Calculated properties

fluorite-type lutetium dihydride in Fm-3m, (111) surface plane, 5.8 Å film
functional: DFT-PBE
calculated band gap: 0.00 eV
measured: bulk LuH2 (Fm-3m): band gap 0 eV (a metal, no gap)

orthorhombic TaTi3Si4 (tantalum titanium silicide) in Pmmm, neutral point defect Ta(Si) (site 1 of 2), 32-atom cell
functional: DFT-PBEsol
mean outward shift of the defect site's first shell of neighbours: 0.017 Å
largest shift of a host atom: 0.113 Å

orthorhombic ruthenium ditelluride, (010) surface plane, 12.8 Å film
functional: DFT-PBE
ionization energy: 4.57 eV

monoclinic ScIn2AlN4 (scandium indium aluminum nitride) in P2/m
functional: mBJ
electron effective mass: 0.22 electron masses

rhombohedral SrCaBr4 (strontium calcium bromide) in R-3m, neutral point defect V(Ca), 24-atom cell, from the pure elements
functional: PET-OMat-S (machine-learned potential)
formation energy: 7.48 eV

monoclinic Hf3Ti3C2N4 in Cm, neutral point defect V(Ti) (next to 2 C and 4 N), 36-atom cell
functional: DFT (r2SCAN)
density of states within about 0.4 eV of the Fermi level: 0.236 states/eV per atom

wurtzite carborundum, (11-20) surface plane, 10.8 Å film, hydrogen-capped
functional: DFT-PBEsol
distance between the film's outermost nuclei other than H: 9.200 Å
shortest distance between two atoms other than H: 1.871 Å

hexagonal-diamond germanium, (0001) surface plane, 13.4 Å film, hydrogen-capped
functional: rSCAN
ionization energy: 4.49 eV

hexagonal W2MoC3 (tungsten molybdenum carbide) in P-6m2, neutral point defect Mo(W), 24-atom cell
functional: LAK
density of states within about 0.4 eV of the Fermi level: 0.155 states/eV per atom

SnHfO3 in R-3
functional: rev-vdW-DF2
hole mass (harmonic mean over directions): 0.578 m_e

trigonal GaAlN2 (gallium aluminum nitride) in P3m1, (11-20) surface plane, 6.3 Å film
functional: DFT (LDA)
ionization energy: 6.06 eV

Sc2InN3 in C2/m
functional: PET-MAD-S 1.6 (machine-learned potential)
volume: 11.7 Å³ per atom

tetragonal Ta-Ru-Al compound TaRu2Al in P4/mmm
functional: PET-OMAD-S (machine-learned potential)
volume: 14.3 Å³ per atom

rhombohedral ZrTi4N5 (zirconium titanium nitride) in R-3m
functional: SevenNet-0 (machine-learned potential)
bulk modulus: 272 GPa

Zr3TiN2 in Amm2
functional: DFT (LDA)
calculated band gap: 0.00 eV

trigonal InGaS2 (indium gallium sulfide) in P-3m1, point defect As(S) (next to 3 Ga), 25% As
functional: r²SCAN+D3(BJ)
remark: doubtful
net spin moment of the cell: 0.177 μB
largest spin moment on one atom: 0.049 μB